Calculations on MnFeAl in P4/nmm with MVS yield a net magnetization of 1.76 μB per atom.

Calculations on monoclinic Ag2Cu2TeO6 in No. 12 with HSE06 hybrid DFT (remark: not the ground state) yield a net magnetization of 0.18 μB per atom.

Calculations on hexagonal Co3Zn(11-20) in No. 187 (thickness t = 7.5 Å) with HSE12s (remark: doubtful: the cells may be in different spin or electronic states, so their differences needn't come from the stated change) yield a net magnetization of 1.48 μB per atom.

Calculations on PuCoC2 in Amm2 with HSEsol yield a net magnetization of 1.25 μB per atom.

With HISS, we obtain for the (10-10) surface of BaRuV2O8 in P-3m1 (14.3 Å film) a net magnetization of 0.20 μB per atom.

With r2SCAN meta-GGA, we obtain for clinopyroxene cobalt metagermanate (remark: doubtful: the cell isn't fully relaxed) a net magnetization of 0.60 μB per atom.

With HSE06 hybrid DFT, we obtain for the (100) surface of Mn2Fe5Al in I4/mmm (7.7 Å film) a net magnetization of 2.61 μB per atom.

With HSE06 hybrid DFT, we obtain for cubic MnRhNiGa(110) in No. 216 (thickness t = 6.2 Å) a net magnetization of 1.34 μB per atom.

With HSE06 hybrid DFT, we obtain for orthorhombic ThNpO2Se2 in No. 74 a net magnetization of 0.50 μB per atom.

With OFR2, we obtain for monoclinic Co3GaAl2In in No. 12 a net magnetization of 0.15 μB per atom.

Calculations on cubic Y2FeGa6(111) in No. 225 (thickness t = 4.9 Å) with DFT (PBEsol) yield a net magnetization of 0.22 μB per atom.

Calculations on a thin film exposing the (11-20) face of ScCu4P2 (≈8-Å-thick layer with the outermost Cu substituted by Co, indices in the ordered crystal's lattice basis) with HSE06 hybrid DFT yield a net magnetization of 0.50 μB per atom.

Calculations on tetragonal PdNiAu6(100) in No. 139 (thickness t = 6.0 Å) with HISS yield a net magnetization of 0.14 μB per atom.

With HSEsol, we obtain for NiMn in P2/m a net magnetization of 2.24 μB per atom.

Calculations on B2 TiCo in No. 221 with MS-PBEl yield a net magnetization of 0.46 μB per atom.

With HSE06 hybrid DFT, we obtain for tetragonal VRu3Ge2(101) in No. 123 (thickness t = 11.3 Å) a net magnetization of 0.06 μB per atom.

With rev-vdW-DF2, we obtain for orthorhombic ZrMnGe in No. 62 a net magnetization of 0.55 μB per atom.

Calculations on GdTiO3 in Pnma with r2SCAN meta-GGA (remark: doubtful: the cells may be in different spin or electronic states, so their differences needn't come from the stated change) yield a net magnetization of 1.60 μB per atom. As measured, it has a saturation moment per atom of 1.2 μB (single crystal, magnetometry).

Calculations on trigonal LiCeCu2P2 in No. 164 with r2SCAN meta-GGA yield a net magnetization of 0.15 μB per atom.

Calculations on the (101) surface of FeIn2S4 in I-42m (14.8 Å film) with TASK yield a net magnetization of 0.57 μB per atom.

With r2SCAN meta-GGA, we obtain for tetragonal V3Mn2Co in No. 123 (remark: doubtful) a net magnetization of 0.30 μB per atom.

With r2SCAN meta-GGA, we obtain for orthorhombic RuCoCu2Al5(010) in No. 44 (thickness t = 6.2 Å) a net magnetization of 0.14 μB per atom.

With HSE06 hybrid DFT, we obtain for a 2D slab of triclinic CrGe2F6 in No. 2 (layer count 2) a net magnetization of 0.44 μB per atom.

With r2SCAN+D3(BJ), we obtain for the (001) surface of LiTiSi2O6 in C2/c (9.9 Å film) a net magnetization of 0.00 μB per atom.

With DFT-LDA, we obtain for Cs4CdFeF8 in Cmmm a net magnetization of 0.29 μB per atom.

Calculations on the (101) surface of CoAu5 in P4/mmm (11.1 Å film) with DFT (PBEsol) yield a net magnetization of 0.32 μB per atom.

With HSE06 hybrid DFT, we obtain for tetragonal RhPt2Zn(100) in No. 139 (thickness t = 3.8 Å) a net magnetization of 0.30 μB per atom.

With r2SCAN+D3(BJ), we obtain for CuF3 in C2/m a net magnetization of 0.50 μB per atom.

Calculations on tetragonal Cs2VF4(001) in No. 139 (thickness t = 14.6 Å) with vdW-DF2 (remark: not the ground state; doubtful: the k-mesh, or the interpolation on it, may be too coarse) yield a net magnetization of 0.42 μB per atom.

Calculations on MnPd3Zn4 in P4/mmm with BEEF-vdW yield a net magnetization of 0.39 μB per atom.

With DFT (PBEsol), we obtain for orthorhombic TbIr2B2(010) in No. 70 (thickness t = 4.6 Å) a net magnetization of 1.15 μB per atom.

With HSE12, we obtain for the (110) surface of ScTiAg4 in P4/mmm (9.7 Å film) a net magnetization of 0.30 μB per atom.